Task: estimate the r²SCAN result for K2PdAs2 (Cmcm).
Answer: atomic volume 28.2 A^3/atom

Task: estimate the r²SCAN result for WMo2 (Fmmm).
Answer: atomic volume 15.7 A^3/atom

Task: estimate the HSE result for Ba2CaP2 (P21/c).
Answer: atomic volume 33.5 A^3/atom

Q: What does HSE give for SrNb6O16 (Cm)?
A: The atomic volume is 12.9 A^3/atom.

Q: What does r2SCANh give for Na2Nb4O11 (R3c)?
A: The atomic volume is 12.0 A^3/atom.
In experiments on Na2Nb4O11 (C2/c), the volume is 12.01 Å³/atom (diffraction).

Q: What does r²SCAN give for Fe6Ga2C (P4/mmm)?
A: The atomic volume is 11.6 A^3/atom.

Task: estimate the r²SCAN result for tetradymite-type Sb2Te2S (R-3m).
Answer: atomic volume 31.2 A^3/atom

Q: What does r²SCAN give for Pr2Cu5Al5 (Pmmm)?
A: The atomic volume is 16.9 A^3/atom.

Q: What does r²SCAN give for Rb2InGe4As7 (Cm)?
A: The atomic volume is 28.5 A^3/atom.

Q: What does HSE06+D3 give for bismuth selenochloride (Pnma)?
A: The atomic volume is 26.4 A^3/atom.

Task: estimate the r²SCAN result for Li3LuO3 (R-3).
Answer: atomic volume 10.4 A^3/atom

Q: What does HSE give for GaAlO3 (Pna21)?
A: The atomic volume is 9.6 A^3/atom.

Q: What does r2SCAN+U give for Mg2MnF6 (P-31m)?
A: The atomic volume is 11.5 A^3/atom.

Q: What does r²SCAN give for PtIrO4 (Cmmm)?
A: The atomic volume is 10.8 A^3/atom.

Task: estimate the r2SCAN+U result for MgAu2O4 (I41/amd).
Answer: atomic volume 14.5 A^3/atom

Task: estimate the r²SCAN result for MnFe (Pm-3m).
Answer: atomic volume 12.7 A^3/atom